formula; space group; system; functional; remark; result; experiment
SrNiYTaO6; No. 216; -; B3LYP; -; maximum local spin moment 1.639 μ_B; -
Zr4Co7Ge6; No. 229; -; optB86b-vdW; -; computed band gap E_g 0.00 eV; -
Y2Zn2Cu; C2/m; on the lattice of La2Zn2Cu; r2SCAN meta-GGA; -; "D(E) averaged from about 0.2 eV below to about 0.2 eV above E_F 0.704 states/eV per atom; G_Hill 21.12 GPa; isotropic Young's modulus in the Voigt–Reuss–Hill (VRH) scheme 53.56 GPa; ν_H 0.268; longitudinal sound velocity v_l (polycrystalline) 3.535 km s⁻¹; transverse sound velocity v_t of the polycrystalline aggregate 1.990 km s⁻¹"; -
C2H7N3O2; No. 2; -; PET-OMAD-S+D3(BJ) (machine-learned potential); -; lowest zone-centre optic mode frequency (negative when imaginary) 70.54 cm⁻¹; -
RbCrSe2; No. 166; -; WC; -; "orientationally averaged effective hole mass (harmonic average) 1.759 m0; G_Hill 28.97 GPa; isotropic Young's modulus in the Voigt–Reuss–Hill (VRH) scheme 72.66 GPa; elastic tensor component C11 93.71 GPa; elastic tensor component C12 25.92 GPa; elastic tensor component C13 29.64 GPa"; -
Cs3SF; No. 221; lattice fixed to that of Rb3SF; evGW@r2SCAN; doubtful: the result may have an error that comes from the set-up or the analysis; optical transition energy (median) 10.63 eV; -
ZrIr3B; No. 221; -; DFT (PBEsol); -; "lowest zone-centre optic mode frequency (negative when imaginary) 72.71 cm⁻¹; reflectance at 589 nm 41.71 %; refractive index n (λ = 589 nm) 4.352; extinction coefficient at 589 nm 1.103; refractive index n (λ = 193 nm) 1.549; extinction coefficient at 193 nm 2.015"; -
Ba4GeTeIBr; No. 74; 50% unlike-species pairs, Imma ordering; SevenNet-l3i5 (machine-learned potential); -; cell volume per atom 43.7 Å³/atom; -
Mg4ZnTe5; R3m; -; sX-LDA; -; computed smallest direct gap 2.245 eV; -
MnFe2Al4; R-3m; -; HISS; -; "D(E) averaged from about 0.2 eV below to about 0.2 eV above E_F 0.190 states/eV per atom; degree of spin polarisation around E_F -2.71 %; maximum local spin moment 3.737 μ_B"; -
lithium niobate-type magnesium metatitanate; -; uniaxial strain ε = +1.5% along [1-100]; HSE06 hybrid DFT; -; computed band gap E_g 5.15 eV; unstrained MgTiO3 (R-3): band gap 3.7 eV (298 K)
HfSi; Fm-3m; -; DFT (PBEsol); -; cell volume per atom 18.7 Å³/atom; HfSi (Pnma): volume 16.97 Å³/atom (diffraction)